We ran PBEsol on CuAl2-type Ta₂Ni and found that its average DOS within approximately ±0.2 eV of the Fermi level is 1.005 states/eV per atom.
We ran PBE on Na₆MnAs₃P in P6₃mc and found that its net magnetization is 0.1 μ_B/atom.
We ran LDA on Ba₂ZnN₂ in I4/mmm (remark: without LO-TO splitting) and found that its highest optical phonon frequency at Γ is 655 cm-1.
We ran LDA on PbCdO₂ in P4mm (remark: doubtful) and found that its orientationally averaged effective hole mass (harmonic average) is 0.666 m_e.
We ran r2SCAN on ordered W₀.₅Mo₀.₅N in P6̄m2 ([112̄0], [0001] shear strain component = +5.4%) and found that its average DOS within approximately ±0.2 eV of the Fermi level is 0.437 states/eV per atom.
When Y₅Ni₂Bi in I4/mcm (+2.4% biaxial (001) strain at constant perpendicular cell length) is calculated with PET-OMAD-S (machine-learned potential), the strain energy is 11.05 meV per atom and the half-trace of the in-plane stress tensor (compression negative) is 2.873 GPa.
When Ti₂N₂ClBr in Pmm2 (biaxial ε∥ = +1.5%, (001) plane) is calculated with LDA (remark: without LO-TO splitting), the highest optical phonon frequency at Γ is 638 cm-1.
We ran PBE on CaCeZr₂O₇ in Imma (biaxial ε∥ = +1.5%, (100) plane) and found that its maximum distance from Ce to its first-shell neighbors is 2.611 Å and its out-of-plane strain normal to (100) is -0.931 %.
We ran PET-OMat-S (machine-learned potential) on ordered Hg₀.₅Zn₀.₅Se in R3m (biaxial ε∥ = -1%, (0001) plane) and found that its strain energy is 1.504 meV per atom and its half-trace of the in-plane stress tensor (compression negative) is -0.893 GPa.
When Al₃As₂Sb in Imm2 is calculated with PET-MAD-S 1.6+D3(BJ) (machine-learned potential), the atomic volume is 25 Å3/atom.
When Mn₈PdSi₂Sb₄ in I4̄2m is calculated with PBE, the largest on-site spin moment is 2.520 μB.
We ran HSE06 on cesium hexafluorozirconate in P3̄m1 and found that its theoretical minimum direct band gap is 9.284 eV.
We ran PET-MAD-S 1.6+D3(BJ) (machine-learned potential) on trigonal selenium (remark: doubtful: it relaxed to a cell whose proportions differ from the given one's by over 8%) and found that its atomic volume is 28 Å3/atom. As measured, it has a volume of 27.26 Å³/atom (diffraction).
When Pt₃S₂Se₄ in C2/m (biaxial ε∥ = -2.4%, (001) plane) is calculated with PBE+D3(BJ) (remark: without LO-TO splitting), the highest optical phonon frequency at Γ is 325 cm-1.
When ordered Hf₀.₅Zr₀.₅O₂ in R3̄m (P = 6 GPa) is calculated with MACE-MPA-0 (machine-learned potential), the atomic volume is 11 Å3/atom.
When Ga₂AlP₂As in P3m1 (P = 6 GPa) is calculated with PBEsol (remark: without LO-TO splitting), the highest optical phonon frequency at Γ is 470 cm-1.